{"compound": "monoclinic TeS2", "space_group": "C2", "system": "at a pressure of 3 GPa", "method": "r²SCAN+rVV10", "cell volume per atom [Å³/atom]": 23.6}
{"compound": "SrZn2", "space_group": "P4/nmm", "system": "on the lattice of SrAl2", "method": "HSE06", "theoretical bandgap energy [eV]": 0.00}
{"compound": "zircon-type YVO4", "system": "-4.5% (001) biaxial strain", "measured": "unstrained YVO4 (I41/amd): optical gap = 4.0 eV (approximate absorption edge)", "method": "PBEsol", "theoretical lowest direct bandgap [eV]": 2.901}
{"compound": "zinc-blende AlSb", "system": "+1% (111) biaxial strain", "method": "PET-OMat-S+D3(BJ) (machine-learned potential)", "ΔE vs. the undeformed cell [meV per atom]": 2.113, "mean biaxial stress (tension positive) [GPa]": 1.132}
{"compound": "monoclinic Nb2CP2", "space_group": "C2/m", "method": "rVV10", "bulk elastic modulus [GPa]": 169}
{"compound": "triclinic SeS", "space_group": "P1", "system": "+1.5% (010) biaxial strain", "method": "r²SCAN+D3(BJ)", "remark": "doubtful: it relaxed to a cell whose proportions differ from the given one's by over 8%", "lowest ω_opt(Γ) (< 0 if imaginary) [cm-1]": 65.22}
{"compound": "rhombohedral Sb4SSe3Te2", "space_group": "R3m", "method": "r²SCAN+D3(BJ)", "lowest ω_opt(Γ) (< 0 if imaginary) [cm-1]": 11.79}
{"compound": "monoclinic Mg2ZnCdTe4", "space_group": "Pm", "system": "+2.4% (001) biaxial strain", "method": "PBEsol", "theoretical lowest direct bandgap [eV]": 1.242}
{"compound": "cubic MnPd2Ga", "space_group": "Fm-3m", "method": "LDA", "density of states within about 0.2 eV of the Fermi energy [states/eV per atom]": 0.519, "mean Fermi speed [10⁵ m/s]": 5.883, "spin polarization ratio near the Fermi energy [%]": -21.91, "highest spin magnetic moment among all atomic sites [μB]": 3.680}
{"compound": "cubic Rb2BiIO6", "space_group": "Fm-3m", "system": "at the lattice parameters of K2BiIO6", "method": "r²SCAN+D4", "theoretical bandgap energy [eV]": 1.92}
{"compound": "trigonal Na2RhO2F", "space_group": "P-3m1", "method": "PBEsol+DMFT", "maximum PM-phase persistent d-shell moment [μB]": 0.020, "largest equal-time local magnetic moment of any d shell [μB]": 0.997}
{"compound": "rhombohedral Ga4AlN5", "space_group": "R3m", "method": "r2SCAN", "ρ [g/cm3]": 5.581, "mean nearest-neighbour (NN) spacing [Å]": 1.928, "unit-cell edge length a [Å]": 3.162, "c [Å]": 38.74, "mean distance between the gallium site and the 4 closest atoms [Å]": 1.944}
{"compound": "rhombohedral Hg3ZnS3Te", "space_group": "R3m", "method": "Stillinger-Weber (force field)", "remark": "without LO-TO splitting", "maximum zone-center phonon frequency (no LO-TO splitting) [cm-1]": 398}
{"compound": "MnGaGe", "space_group": "P4/nmm", "system": "-2.4% uniaxial strain along [100]", "measured": "unstrained MnGaGe (P4/nmm): net moment = 0.553 μB/atom (at 4.2 K, from the saturation magnetisation)", "method": "PBEsol", "magnetization M [μB per atom]": 0.57}
{"compound": "tetragonal FeNi2Cu", "space_group": "P4/mmm", "method": "PBEsol", "lowest ω_opt(Γ) (< 0 if imaginary) [cm-1]": 154.5}
{"compound": "tetragonal In2S2Te", "space_group": "I4_1md", "method": "LDA", "theoretical bandgap energy [eV]": 1.49}
{"compound": "ScGaAlN3", "space_group": "I4mm", "method": "PBEsol", "remark": "without LO-TO splitting", "maximum zone-center phonon frequency (no LO-TO splitting) [cm-1]": 712}
{"compound": "monoclinic K2SbBr5", "space_group": "C2", "method": "PBEsol", "E_f [eV atom⁻¹]": -1.30}
{"compound": "rhombohedral Ag2SnGeCl6", "space_group": "R3", "method": "PBEsol", "bulk elastic modulus [GPa]": 14}
{"compound": "Zr3Ti3Ge2Si", "space_group": "P-62m", "method": "PET-OMat-S (machine-learned potential)", "isotropic shear modulus μ (Hill approximation) [GPa]": 68.49, "modulus of elasticity (Hill average) [GPa]": 173.9, "stiffness matrix element C11 [GPa]": 209.6, "stiffness matrix element C12 [GPa]": 85.12, "stiffness matrix element C13 [GPa]": 91.55, "stiffness matrix element C33 [GPa]": 177.6}
{"compound": "PbZnHg2S4", "space_group": "I-42m", "method": "LDA", "harmonic mean of the directional hole effective masses [m0]": 0.687}
{"compound": "ZnHfN2", "space_group": "P3m1", "system": "at 5 GPa", "method": "PBEsol+SOC", "theoretical bandgap energy [eV]": 2.17}
{"compound": "orthorhombic YGa", "space_group": "Cmcm", "method": "PBEsol", "density of states within about 0.2 eV of the Fermi energy [states/eV per atom]": 0.852, "mean Fermi speed [10⁵ m/s]": 2.835, "unscreened plasma energy averaged over polarisation directions [eV]": 3.276, "product of resistivity and electron mean free path, averaged over directions [10⁻¹⁶ Ω m²]": 15.33}
{"compound": "monoclinic Zn3In3As2PTe3", "space_group": "Cm", "method": "r2SCAN", "E_f [eV atom⁻¹]": -0.47}
{"compound": "SrLi2Te2", "space_group": "I4/mmm", "method": "PBEsol", "lowest ω_opt(Γ) (< 0 if imaginary) [cm-1]": 65.46, "directionally averaged lattice thermal conductivity κ_L at 300 K [W/(m K)]": 1.412, "κ_lat ⊥ c at 300 K [W/(m K)]": 1.607, "lattice thermal conductivity parallel to c (300 K) [W/(m K)]": 1.024, "average κ_L at 300 K (isotopically pure) [W/(m K)]": 1.474}
{"compound": "monoclinic Mg2Rh", "space_group": "C2/m", "method": "r²SCAN+rVV10", "density of states within about 0.4 eV of the Fermi energy [states/eV per atom]": 0.315}
{"compound": "orthorhombic Ti3ZnB4", "space_group": "Pmmm", "method": "LDA", "remark": "doubtful: it includes the strain energy of another functional's geometry", "E_f [eV atom⁻¹]": -0.90}
{"compound": "trigonal HfNb2VN4", "space_group": "P3m1", "method": "PBEsol", "cell volume per atom [Å³/atom]": 10.2}
{"compound": "rhombohedral B5P3AsSb", "space_group": "R3m", "method": "LDA", "remark": "doubtful: the gap is so narrow that the bands may be inverted", "harmonic mean of the directional hole effective masses [m0]": 0.341}
{"compound": "ScHfZr2", "space_group": "Cmmm", "method": "OFR2", "remark": "doubtful: it includes the strain energy of another functional's geometry", "E_f [eV atom⁻¹]": 0.05}
{"compound": "Nb7Pt", "space_group": "I4/mmm", "system": "on the lattice of V7Pt", "method": "r²SCAN+SOC", "density of states within about 0.2 eV of the Fermi energy [states/eV per atom]": 0.609}
{"compound": "rhombohedral Mg2ScAl3O8", "space_group": "R-3m", "method": "DD-r²SCANH", "theoretical bandgap energy [eV]": 7.98}